Calculated properties

crystal & space group & case & method & theoretical E$_g$ [eV] & experiment \\
\hline
CPbSi$_4$ & No. 44 & uniaxial [010] strain of -2.4% & HISS & 0.00 & - \\
Ga$_4$InP$_4$Sb & No. 8 & - & GW (G0W0 from r2SCAN) & 1.62 & - \\
Ba2As & I4/mmm & +3% biaxial strain in the (100) plane, other dimensions held & r²SCAN & 0.00 & - \\
Cs2PdSe2 & Immm & on the lattice of Cs2PdS2 & GGA-PBEsol & 0.78 & - \\
ordered In$_{0.25}$Ga$_{0.75}$N & No. 115 & +2.25% strain along [100], no Poisson relaxation & HSE06 & 1.85 & In0.25Ga0.75N (alloy, P63mc): band gap = 2.55 eV (film, 105 nm, 295 K, optical transmission) \\
LiRhS2 & P-3m1 & - & HSE06 & 1.96 & - \\
zinc orthosilicate & No. 121 & - & mBEEF & 3.45 & Zn2SiO4 (willemite, R-3): band gap = 5.4 eV \\
LaO$_8$ScTa$_2$ & No. 5 & -3% (100) biaxial strain, out-of-plane dimension fixed & evGW0@PBEsol & 5.99 & - \\
strontium tin oxide & No. 63 & +1.6% strain along [100], no Poisson relaxation & HSE06 & 3.90 & unstrained SrSnO3 (Pnma): band gap = 4.1 eV \\
AgBaLiSe$_4$V & No. 82 & - & PBEsol+SOC & 0.00 & - \\
Sn2GeSTe2 & P3m1 & at 4 GPa & LDA & 0.19 & - \\
BaGeSr & No. 216 & - & HSE06 & 0.58 & - \\
As$_2$B$_2$GaN & No. 156 & - & HSE06 & 0.86 & - \\
Ag2Cu & P4/nmm & - & HSE06 & 0.00 & - \\
BeZn3O4 & I-42m & - & GGA-PBEsol & 1.57 & - \\
Bi4 Cl4 O1 S1 Se2 & Cm, No. 8 & - & LDA & 1.40 & - \\
CsCaSbCl6 & P312 & - & LDA & 3.47 & - \\
PtTeY$_2$ & No. 160 & - & HSE12 & 0.00 & - \\
Ga3PO7 & R3m & - & DD-RSH-CAM & 7.57 & - \\
O$_2$SbY$_2$ & No. 139 & - & HSE06 & 0.00 & - \\
AsLiO$_4$Zn & No. 82 & same cell size and shape as LiZnPO$_4$ & r²SCAN & 3.94 & - \\
Cu$_2$GeHgS$_2$Se$_2$ & No. 42 & same cell size and shape as Cu$_2$HgSnS$_2$Se$_2$ & HSE06 & 0.77 & - \\
CuSr$_2$Zn & No. 38 & - & HSE06 & 0.00 & - \\
AsGa$_3$P$_2$ & No. 21 & - & r²SCAN & 1.66 & - \\
HgMg$_3$S$_2$Te$_2$ & No. 8 & - & GGA-PBEsol & 0.25 & - \\
BrI$_2$Sc & No. 12 & under 1.5 GPa pressure & DSH & 3.03 & - \\
CaMgO$_2$ & No. 166 & - & HSE06 & 6.01 & - \\
AlIrMgRh & No. 216 & - & MS1 & 0.00 & - \\
ordered Mg$_{0.2}$Cd$_{0.8}$Se & No. 160 & +2.4% (0001) biaxial strain, out-of-plane dimension fixed & HSE06 & 1.61 & - \\
Hg2SnGeP4 & I-4 & on the lattice of Hg2SnSiP4 & r2SCANh & 0.86 & - \\
Nb$_2$NiTi & No. 99 & - & r²SCAN & 0.00 & - \\
4H-germanium & - & - & HSE06 & 0.55 & - \\